Simulation summary

At the rMS-RPBEl level, Pb5Rh4Sn3 [P-43m, no. 215] (under uniaxial strain of +2.4% in the [110] direction) shows an energy relative to the unstrained cell of 1.279 meV/atom and a uniaxial stress, positive in tension of 1.032 GPa. At the PBEsol+DMFT level, MoTaW2 [C2/m, no. 12] shows a largest lasting moment of a d shell in the paramagnet of 0.067 μB, a largest instantaneous moment of a d shell of 1.727 μB and a mass enhancement of the quasiparticles of 1.024. According to PBEsol, monoclinic ClKO3 [P2_1/m, no. 11] has an elastic Debye temperature of 245.7 K. At the r²SCAN level, MoV2Zn [P4/nmm, no. 129] shows a volume of 14.3 Å³ per atom. At the PET-OMAD-S (machine-learned potential) level, ordered K0.5Na0.5AgSe [P-3m1, no. 164] shows a bulk modulus of 32 GPa. According to r²SCAN, C7Si6Sn [I-4m2, no. 119] (remark: without LO-TO splitting) has a top optical phonon of 926 cm⁻¹. At the r²SCAN level, InMgPt2 [I4/mmm, no. 139] (biaxial ε_∥ = +3%, (001) plane) shows a volume of 16.8 Å³ per atom. Experiment gives unstrained BGaO3 (R-3c) a volume of 8.53 Å³/atom (100 K, diffraction). At the PBEsol level, calcite-type BGaO3 [R-3c, no. 167] (under uniaxial strain of +0.8% in the [0001] direction) shows a volume of 8.7 Å³ per atom.